DFT results

optB88-vdW gives MnFe2Pt2Co5 in P4mm a density of states within about 0.2 eV of the Fermi level of 1.005 states/eV per atom, a spin polarisation near the Fermi level of -17.02 % and a largest spin moment on one atom of 2.673 μB.
GAM gives Ta3Mn8Mg in P3m1 a net magnetic moment of 0.59 μB per atom.
PBEsol+D3(BJ) predicts that Al6P4SbAs in C222 (remark: doubtful) has a mean electron effective mass of 0.29 electron masses.
WC gives Ti3Pt2NiSi3 in P3m1 (uniaxial strain ∥ [11-20]: +2%) a calculated smallest direct gap of 1.229 eV.
r²SCAN gives HfMoN2 in P-6m2 (P = 8 GPa) a change in volume of -2.590 %.
rSCAN predicts that BrI in Cmcm has a calculated smallest direct gap of 1.750 eV.
r²SCAN+rVV10 predicts that Kr in Im-3m (at 1.5 GPa) has a volume of 36.9 Å³ per atom.
HSE predicts that SnSiO4 in R3m (remark: doubtful: the cells may differ in a second way, such as a distortion that only some of them made, so their differences needn't come from the stated change) has a density of 3.029 g/cm³.
TPSS gives He in Fm-3m a calculated smallest direct gap of 19.53 eV.
HSEsol predicts that MgCd3Ga5 in Fmm2 (applied [100]–[001] shear of +1.2%) has a calculated band gap of 0.00 eV.
PET-MAD-S 1.6 (machine-learned potential) gives CsMgZn3As3 in Pmm2 a shear modulus (Hill average) of 22.78 GPa, a Young's modulus (Hill average) of 56.26 GPa, a Poisson's ratio (Hill average) of 0.235, a longitudinal speed of sound in a polycrystal of 3.625 km/s, a transverse speed of sound in a polycrystal of 2.134 km/s and an elastic Debye temperature of 244.1 K.
r²SCAN gives LaCoGe in P4/nmm (ε_biax = -1.5% in the (001) plane) (remark: doubtful: it relaxed to a cell whose proportions differ from the given one's by over 8%) a volume of 20.8 Å³ per atom. In experiments on unstrained LaCoGe (P4/nmm), the volume is 20.60 Å³/atom (diffraction).
GGA-PBEsol gives ordered Ge0.5Sn2.5N4 in F-43m (remark: without LO-TO splitting) a highest zone-center phonon frequency of 761 cm⁻¹.
HSE06+D3 predicts that CdBi2S4 in R-3m (+1.5% uniaxial strain along [1-100]) has a calculated band gap of 1.65 eV.
rev-vdW-DF2 predicts that ZrVS2Se2 in P-3m1 (ε_biax = -2% in the (0001) plane) has a calculated band gap of 0.00 eV.
r²SCAN gives Ni8As2P in C2/m a shortest distance from P to its first shell of neighbours of 2.244 Å and a longest distance from P to its first shell of neighbours of 2.283 Å.